Calculated properties

compound  space group  case  method  remark  result  observed
Sr2Ni4GeSi  P-3m1  neutral silicon on the nickel site (next to 3 Ge and 3 Ni), 32-atom cell, from the pure elements  DFT-HSE06  doubtful: it includes the strain energy of another functional's geometry  formation energy 0.04 eV  -
LaZr2Sn  Cmcm  (001) surface, 8.8 Å film  DFT-PBEsol  -  density of electronic states g(E) within roughly 0.2 eV on either side of the Fermi level 1.395 states/eV per atom  -
Ca2MnSbO6  P2_1/m  -  DFT-HSE06  not the ground state  calculated widest DOS gap near the Fermi level E_F 2.226 eV; calculated gap between the highest occupied and lowest unoccupied levels 2.226 eV; maximum site-projected spin moment 3.526 Bohr magnetons  -
Al2Ti2GeO9  C2/m  fluorine at the oxygen position (site 1 of 7), 1 in 18  DFT-r2SCAN  -  calculated widest DOS gap near the Fermi level E_F 2.509 eV; calculated gap between the highest occupied and lowest unoccupied levels 0.314 eV  -
CdHg3Se2Te2(11-20) surface  R3m  8.9 Å film  DFT (LDA)  -  EA 4.51 eV  -
Ca4GeS5(100) surface  I4  17.7 Å film  DFT-r2SCAN  -  EA 1.97 eV  -
Sr2MgS2I2  I4/mmm  -  DFT-HSE06  -  K_0 36 GPa  -
alpha2-trititanium aluminide  -  rhenium at the titanium position, 1 in 18  DFT-HSE06  -  calculated gap between the highest occupied and lowest unoccupied levels 0.000 eV  -
stannite Cu2CdSiTe4  I-42m  chromium at the cadmium position, 1 in 4  PET-OMat-S (machine-learned potential)  -  substitutional energy 1.24 eV  -
Ag2Cu3  P4/mmm  -  DFT-r2SCAN  -  mean atomic volume 13.8 Å^3/atom  -
Y7Pt2Se2(010) surface  Imm2  22.6 Å film  DFT-PBEsol  -  surface energy γ 1.56 J m⁻²  -
MgCu2SiS4  Pmn21  Sb substituting for Mg, 1 in 4  DFT-PBEsol  -  total spin moment per cell 1 Bohr magnetons; maximum site-projected spin moment 0.299 Bohr magnetons  -
Ba3SrRhAu  Pmm2  -  DFT-HSE06  -  calculated energy band gap 0.00 eV  -
CuC2NH2Br  P-1  two-dimensional (2D) nanosheet, 2 layers  revTPSS  -  EA 3.47 eV  -
Ni5Si  P-62m  -  DFT-r2SCAN  -  mean atomic volume 10.4 Å^3/atom  -
tantalum carbosulfide  -  neutral carbon vacancy in a sheet, 35-atom cell, from the pure elements  DFT-r2SCAN  doubtful  formation energy 2.31 eV  -
wolframite-type MgMoO4  P2/c  -  r2SCAN+rVV10  -  calculated widest DOS gap near the Fermi level E_F 3.036 eV; calculated gap between the highest occupied and lowest unoccupied levels 3.036 eV  MgMoO4 (C2/m): band gap 4.97 eV (single crystal, optical absorption edge)
RhNiCu6  P4/mmm  iron at the copper position (next to 8 Cu and 4 Rh), 1 in 24  DFT-PBEsol  -  substitutional energy -0.22 eV  -
Ca3Pd2As4  C2/m  -  MACE-MPA-0 (machine-learned potential)  without LO-TO splitting  highest Γ-point phonon frequency 207 1/cm  -
BaPbZr2O6  Cm  F substituting for O (site 2 of 4), 1 in 24  DFT-r2SCAN  -  lattice constant a 5.960 Å; lattice parameter b 5.924 Å; unit-cell edge length c 8.421 Å; doped-site bond distance d_avg, averaged over the 3 nearest neighbours 2.436 Å; atomic volume change ΔΩ/Ω_0 0.548 %  -
W2Pt2AgAu  Imma  -  DFT-r2SCAN  -  mean bond length at the Au site for 12-fold coordination 2.888 Å  -
CuSbTe  P2_13  iodine at the tellurium position, 1 in 8  DFT-HSE06  doubtful: it includes the strain energy of another functional's geometry  substitutional energy 0.51 eV  -
Cu7GaSi2  I4/mmm  (100) surface, 4.0 Å film  BEEF-vdW  -  density of electronic states g(E) within roughly 0.2 eV on either side of the Fermi level 0.341 states/eV per atom  -
Ba4ZnCuH12  Cmmm  -  DFT-PBEsol  doubtful: it relaxed to a cell whose proportions differ from the given one's by over 8%  formation energy -0.40 eV/atom  -
KBiTe2(11-20) surface  R-3m  6.8 Å film  TM  -  calculated direct band gap 0.789 eV  -
HfWMo2Si8  Cmmm  -  HLE17  -  density of electronic states g(E) within roughly 0.4 eV on either side of the Fermi level 0.235 states/eV per atom  -
TaAu5  Amm2  neutral gold vacancy (site 2 of 5), 36-atom cell  DFT-HSE06  -  density of electronic states g(E) within roughly 0.4 eV on either side of the Fermi level 0.398 states/eV per atom  -
PdAu2Sn2Sb2(010) surface  C2/m  10.6 Å film  DFT-r2SCAN  -  average nearest-neighbour interatomic distance 2.701 Å; separation of the film's two opposite outermost atomic planes 8.803 Å; minimum distance between any two atoms 2.650 Å  -
AlB4P3As2  R3m  germanium at the phosphorus position (site 1 of 3), 1 in 12  DFT (LDA)  doubtful: it includes the strain energy of another functional's geometry  substitutional energy 1.35 eV  -
V4NiGa(100) surface  Cmmm  9.8 Å film  DFT-HSE06  doubtful: it includes the strain energy of another functional's geometry  surface energy γ 2.56 J m⁻²  -
YRu2GeSi  -  (100) slab, about 8 Å thick, with Fe for the outermost Ru  DFT-HSE06  -  calculated energy band gap 0.00 eV  -
In7P3As4  R3  oxygen at the phosphorus position, 1 in 6  DFT-HSE06  -  calculated widest DOS gap near the Fermi level E_F 0.317 eV; calculated gap between the highest occupied and lowest unoccupied levels 0.000 eV  -